compound; symmetry; case; method; remark; result; observed
Co4Fe5Ni; P4/m; -; PBEsol; -; energy of formation 0.00 eV/atom; -
In5LiS4Se4; P-42m; -; r2SCAN; -; "lattice constant a 5.698 Å; lattice constant c 11.60 Å; density 4.519 g/cm³; mean distance to the nearest neighbour 2.501 Å; shortest distance from Li to its first shell of neighbours 2.443 Å; longest distance from Li to its first shell of neighbours 2.443 Å"; -
TaNbRu4Co2; Pmm2; -; PBEsol; -; volume 13.4 Å³/atom; -
CmO2; Fm-3m; (111) in-plane biaxial strain of -1.5%; PBEsol; doubtful; calculated band gap 0.00 eV; -
cubic Br3CsPb; -; +1% strain applied along the [110] axis; PBEsol; -; volume 40.7 Å³/atom; unstrained Br3CsPb (Pm-3m): volume = 40.45 Å³/atom (diffraction)
Cu4MoTi5; P4/mmm; -; PBEsol+DMFT; -; "largest lasting moment of a d shell in the paramagnet 0.597 μB; largest instantaneous moment of a d shell 1.742 μB; mass enhancement of the quasiparticles 1.454"; -
ordered BeSnP1.5As0.5; C2; -; PBEsol; -; "shear modulus (Hill average) 48.96 GPa; Young's modulus (Hill average) 120.7 GPa; Poisson's ratio (Hill average) 0.233; longitudinal speed of sound in a polycrystal 5.668 km/s; transverse speed of sound in a polycrystal 3.345 km/s"; -
C4H20Cl6Ir2O6; P-1; uniaxial [100] strain of +3%, laterally clamped; BEEF-vdW; -; calculated smallest direct gap 2.179 eV; -
AgAlS2; P3m1; -1% strain applied along the [11-20] axis; B3PW91; -; calculated smallest direct gap 3.182 eV; unstrained AgAlS2 (chalcopyrite, I-42d): band gap = 3.13 eV
CdZn5STe3Se2; Pm; -; GLLB-SC; -; calculated smallest direct gap 1.429 eV; -
InGaSSe; R3m; -; r2SCAN+D3(BJ); -; volume 25.3 Å³/atom; -
epsilon-MoO3; -; +4.5% [100]/[010] shear strain; B1WC; -; "calculated smallest direct gap 4.090 eV; median energy of the optical transitions 7.078 eV"; MoO3 (orthorhombic alpha-MoO3, Pnma): smallest direct gap = 3.2 eV (nanostructure, diffuse reflectance spectroscopy)
FeIr3; Pm-3m; (111) in-plane biaxial strain of +1.5%; PBEsol; -; volume 13.7 Å³/atom; -
NiPtRu2Si4; Amm2; -; PET-OMat-S (machine-learned potential); without LO-TO splitting; top optical phonon 394 cm-1; -
hexagonal Gd2O3; -; (11-20) in-plane biaxial strain of -1.6%; HSE06; doubtful: the k-points may have missed a band edge, or a crossing of bands; calculated band gap 5.55 eV; unstrained Gd2O3 (Ia-3): band gap = 5.2 eV
Cd3Sn2SeTe4; Imm2; -; r2SCAN; -; density of states within about 0.2 eV of the Fermi level 0.190 states/eV per atom; -